Calculated properties

[HSEsol] Ti2VGe2Si4 (C222, #21): calculated E_gap = 0.00 eV
[hybrid DFT (HSE06)] elemental silicon (Si) (P2_1/m, #11), pressurized to 2 GPa: calculated min. direct gap = 0.797 eV; vs lab value: Si (phase not stated) at ambient pressure: smallest direct gap 3.4 eV (4.2 K, at Γ point)
[r2SCAN+rVV10] CdGa2S3Se (P1, #1): orientationally averaged effective hole mass (harmonic average) = 0.510 m₀
[hybrid DFT (HSE06)] CaAg2In (Fm-3m, #225), pressurized to 6 GPa: mean atomic volume = 20.2 Å^3/atom
[RPA@r2SCAN] face-centered cubic elemental ruthenium: E − E_hcp = 108.4 meV per atom
[DFT (PBEsol)] Sc2AlF9 (P-3m1, #164), -2.4% (0001) biaxial strain, out-of-plane dimension fixed: calculated E_gap = 6.71 eV
[TASK] PtI2Br2 (P2/m): N(E) within ~0.2 eV of E_F = 0.645 states/eV per atom
[PET-OMAD-S (machine-learned potential)] CaP4 (P2_1/c, #14) (remark: without LO-TO splitting): maximum zone-center phonon frequency (no LO-TO splitting) = 465 cm^-1
[hybrid DFT (HSE06)] YAl2GaN4 (Pm): mean atomic volume = 12.4 Å^3/atom
[DFT (PBEsol)] NbNi2 (Immm, #71), +1.2% biaxial strain parallel to (001): N(E) within ~0.2 eV of E_F = 0.729 states/eV per atom, mean Fermi speed = 3.833 10⁵ m/s, strain-induced change in total energy = 4.035 meV per atom, mean in-plane normal stress in the tension-positive convention = 4.243 GPa
[PET-MAD-S 1.6 (machine-learned potential)] CaPdH6 (R-3m, #166): formation enthalpy = -0.19 eV atom⁻¹
[DFT (r2SCAN)] magnesium orthostannate (Mg2SnO4) (Cmc2_1, #36), pressurized to 5 GPa: mean atomic volume = 10.3 Å^3/atom
[hybrid DFT (HSE06)] ordered Sr0.5Ca0.5O (P4/mmm, #123): calculated min. direct gap = 4.937 eV
[PET-MAD-S 1.6 (machine-learned potential)] Ba3SrGa4Si4 (P-6m2, #187), ε = -2.25% along [0001], all other strain components zero (remark: without LO-TO splitting): maximum zone-center phonon frequency (no LO-TO splitting) = 356 cm^-1
[DD-RSH-CAM] CsAgC2 (C2/m, #12): calculated E_gap = 4.83 eV
[DFT (r2SCAN)] Ru2IrNi2Al5 (P4mm), +3% uniaxial strain along [100], other dimensions held: average nearest-neighbour interatomic distance = 2.547 Å, shortest bond length from Al to its first coordination sphere = 2.509 Å, maximum first-shell Al–neighbour separation r_max = 3.063 Å
[hybrid DFT (HSE06)] NiSnF6 (R-3, #148), pressurized to 5 GPa: lowest q = 0 optical phonon frequency ν_opt (minus sign if imaginary) = 159.4 cm^-1
[hybrid DFT (HSE06)] half-Heusler NbIrGe (F-43m, #216), ε = +3% along [111], all other strain components zero: calculated E_gap = 1.25 eV
[hybrid DFT (HSE06)] dilithium telluride (Li2Te) (P4/nmm, #129): mean atomic volume = 21.2 Å^3/atom; vs lab value: Li2Te (Fm-3m): volume 22.93 Å³/atom (diffraction)
[hybrid DFT (HSE06)] TaSn (I4/mmm, #139), same cell size and shape as VSn: N(E) within ~0.2 eV of E_F = 0.632 states/eV per atom, mean Fermi speed = 4.783 10⁵ m/s
[DFT (r2SCAN)] K2In2SiGe3O12 (P1, #1): mean atomic volume = 13.1 Å^3/atom
[revM11] MgCd2ZnS4 (P-42m, #111), same cell size and shape as MgCd2ZnSe4: calculated E_gap = 6.95 eV
[DFT-LDA] Zr2SSeTe2 (Imm2, #44): lowest q = 0 optical phonon frequency ν_opt (minus sign if imaginary) = 54.34 cm^-1
[DFT (r2SCAN)] Al6P5Sb (P3m1): orientationally averaged effective hole mass (harmonic average) = 0.288 m₀